DFT (PBEsol) run on scandium aluminum nitride (Sc2AlN3) (Immm, #71), (001) face, 9.2 Å film finished: theoretical E_gap = 0.8 eV
DFT (PBEsol) run on nickel arsenide (NiAs), (10-10)-oriented film, about 9 Å thick, with Bi for the outermost As finished: theoretical E_gap = 0.0 eV
DFT-LDA run on Cd1 H4 Mg1 O4 (C2/m, #12) finished: theoretical E_gap = 2.2 eV
DFT (PBE) run on Ge1 O8 Si1 Sn1 Zr1 (I-4, #82) finished: theoretical E_gap = 2.1 eV
HSE06 hybrid DFT run on Mg1 O8 Si1 Sn1 Zn3 (R3m, #160) finished: theoretical E_gap = 3.5 eV
RPBE run on niobium selenide (NbSe2) (P63/mmc, #194) finished: theoretical E_gap = 0.0 eV; vs measured: band gap 0 eV (a metal, no gap)
HSE06@PBE run on Ca2 H1 N1 (10-10) surface (P-3m1, #164), 12.0 Å film finished: theoretical E_gap = 1.5 eV
TPSS run on C3 Si2 Sn1 (P3m1, #156) finished: theoretical E_gap = 0.6 eV
DFT (PBEsol) run on Ge1 Si1 Ti1 (Fdd2, #43) finished: theoretical E_gap = 0.0 eV
HSE06@PBE run on MgTe (F-43m) finished: theoretical E_gap = 3.1 eV; vs measured: band gap 3.5 eV (quoted in the Experimental column of Table 1)
HSE06@PBE run on Cl1 I2 Na3 (C2/c, #15) finished: theoretical E_gap = 4.6 eV
HSE06+D3(BJ) run on cadmium zinc oxide (CdZnO2) (P3m1, #156) finished: theoretical E_gap = 1.5 eV
DFT (PBEsol) run on CuAl3 intermetallic (R-3m, #166), (11-20) face, 5.7 Å film finished: theoretical E_gap = 0.0 eV
DFT (PBEsol) run on C1 N1 Nb1 Ta1 (I-4m2, #119) finished: theoretical E_gap = 0.0 eV
HSE06@PBE run on indium gallium antimonide (InGaSb2), (11-20)-oriented film, about 9 Å thick, with As for the outermost Sb finished: theoretical E_gap = 1.5 eV
HSE06 hybrid DFT run on Hf1 Mo1 Se2 Te2, ultrathin sheet finished: theoretical E_gap = 0.0 eV
DFT-LDA run on hafnium titanium carbide (HfTiC2) (R-3m, #166), (11-20) face, 9.4 Å film finished: theoretical E_gap = 0.0 eV
RPBE run on As1 Nb1 P1 Ta1 (010) surface (Pc, #7), 4.8 Å film finished: theoretical E_gap = 0.0 eV
DFT (PBEsol) run on CoPtNi intermetallic (P3m1, #156), (11-20) face, 3.9 Å film finished: theoretical E_gap = 0.0 eV
DFT-LDA run on nickel silicide (NiSi) (Pmmn, #59), (110) face, 4.4 Å film finished: theoretical E_gap = 0.0 eV; vs measured: bulk NiSi (Pnma): band gap 0 eV (a metal, no gap)
DFT (PBE) run on Cs2ScInF6 (Fm-3m), (110) surface, 10.0 Å film finished: theoretical E_gap = 3.0 eV
DFT (PBE) run on Al1 As2 Ga6 In1 Sb6 (Imm2, #44) finished: theoretical E_gap = 0.0 eV
r2SCAN+rVV10 run on monoclinic Ga2O3 finished: theoretical E_gap = 2.9 eV; vs measured: band gap 4.9 eV (bulk)
HSE06 hybrid DFT run on O4 Si1 Ti1 (C2, #5) finished: theoretical E_gap = 5.6 eV
DFT (PBE) run on Al4 Ge1 O8 (001) surface (C2/m, #12), 22.8 Å film finished: theoretical E_gap = 1.9 eV
DFT (PBE) run on NiAs-type NiTe (P63/mmc), (11-20) surface, 7.9 Å film finished: theoretical E_gap = 0.0 eV
DFT (PBEsol) run on polar orthorhombic ZrO2 (100) surface, 5.3 Å film (remark: doubtful: a label or description may not fit the structure that was computed) finished: theoretical E_gap = 3.8 eV; vs measured: bulk ZrO2 (phase not stated): band gap 5.8 eV
DFT (PBE) run on CoPt2Ni3 intermetallic, (100)-oriented film, about 13 Å thick (on the ordered crystal's own axes), with Ru for the outermost Pt finished: theoretical E_gap = 0.0 eV
HSE06@PBE run on Cd3 S1 Se1 Te1 (010) surface (Imm2, #44), 4.4 Å film finished: theoretical E_gap = 2.3 eV
DFT-LDA run on In2Ga3P2As3 (Imm2), (010) surface, 8.1 Å film finished: theoretical E_gap = 0.8 eV
PBE0@PBE run on magnesium zinc oxide (MgZn3O4) (Cm, #8) finished: theoretical E_gap = 3.7 eV; vs measured: MgZn3O4 (alloy, P63mc): band gap 3.83 eV (film, optical absorption)
HSE03 run on cuprite Cu2O (111) surface, 12.5 Å film finished: theoretical E_gap = 1.5 eV; vs measured: bulk Cu2O (Pn-3m): band gap 2.2 eV (0 K)